Computed values

When a (111)-oriented Tl3Mn surface [P42/mnm, #136] is calculated with r²SCAN, the γ_surf is 0.49 J m⁻².
When Pt6NiTi [P4/mmm, #123] is calculated with r²SCAN, the volume is 14.7 Å³/atom.
We ran r²SCAN on Mn5Al [P4/mmm] and found that its density ρ is 5.96 g/cm³, its ΔE vs. competing phases is 38 meV per atom, its E_coh per atom is 3.38 eV atom⁻¹ and its N(E_F) is 0.67 per eV per atom.
We ran r²SCAN+U on VCaTeO6 [P-31c, #163] and found that its formation energy from the elements is -2.23 eV atom⁻¹.
We ran r²SCAN on FeMn2V8 [C2/m, #12] and found that its magnetization M is 0.02 Bohr magnetons per atom.
When PaTl3F8 [Pm-3m, #221] is calculated with r²SCAN, the magnetization M is 0.00 Bohr magnetons per atom.
We ran r²SCAN+rVV10 on GaIn3Sb4 [I-42m, #121] and found that its bulk elastic modulus is 48 GPa.
When Ba2CuOsO6 [I4/m] (double counting: following, kelvin: 600) is calculated with r²SCAN+DMFT at 600 K, paramagnetic, the charge gap of the paramagnetic DMFT solution is 0.0 eV, the largest screened local moment along one axis from paramagnetic DMFT is 0.86 Bohr magnetons and the highest DMFT-calculated instantaneous local moment along the quantization axis is 0.96 Bohr magnetons.
We ran AMSET (on r²SCAN's bands) on KGe3As3 [Pnma, #62] and found that its μ_n in the cell is 115.5 cm²/Vs and its hole mobility μ_p in the solar cell is 37.4 cm²/Vs.
We ran r²SCAN on BaSiF6 [R-3m] and found that its volume is 13.1 Å³/atom. Experiment gives it a volume of 13.08 Å³/atom (diffraction).
When Ca2Si5N8 [Cc] is calculated with HSE, the theoretical E_gap is 4.69 eV. Experimentally, it has an optical gap of 4.44 eV (monoclinic).
When Li4P2O7 [P-1] is calculated with evGW0, the theoretical E_gap is 10.00 eV.
We ran r²SCAN on TaMn2Al5 [I4/mmm] and found that its shear elastic modulus is 96 GPa and its modulus of elasticity in tension is 224 GPa.
We ran r²SCAN on Ni4Zn [I4/m] and found that its shear elastic modulus is 85 GPa and its modulus of elasticity in tension is 223 GPa.
We ran GGA-PBEsol on Y2MnAl3 [R-3m] and found that its volume is 19.2 Å³/atom.
When A15 V3Pd [Pm-3n] is calculated with GGA-PBEsol, the volume is 13.4 Å³/atom. In experiments on V3Pd (Pm-3n), the volume is 14.07 Å³/atom (diffraction).
When zincblende GeSi is calculated with r²SCAN0, the formation energy from the elements is 0.01 eV atom⁻¹.
When Ba4B2ON4 [Cmce] is calculated with HSE, the theoretical E_gap is 4.00 eV.
We ran spin-polarised G0W0 from HSE06 on 4H-MnBaO3 and found that its E(lowest unoccupied d) − E_CBM (G₀W₀/HSE06) is 0.00 eV.
We ran HSE on GaScO3 [Pm-3m, #221] and found that its theoretical E_gap is 2.71 eV.
When Ba3As2O8 [R-3m, #166] is calculated with AFQMC on cohesion (with the RPA's size correction), the E_coh (AFQMC) is 5.18 eV atom⁻¹ and the correlation fraction of the cohesive energy (E_coh^corr/E_coh) is 42 %.
We ran r²SCAN on SnInMn2 [I4mm, #107] and found that its bulk elastic modulus is 64 GPa.
We ran r²SCAN on SrB2S4 [R-3] and found that its density ρ is 2.49 g/cm³, its ΔE vs. competing phases is 13 meV per atom and its E_coh per atom is 4.80 eV atom⁻¹.
We ran AFQMC on cohesion (against r²SCAN+rVV10) on SnAsSe [C2/m] and found that its change in cohesive energy on going from DFT to auxiliary-field QMC is -0.07 eV atom⁻¹.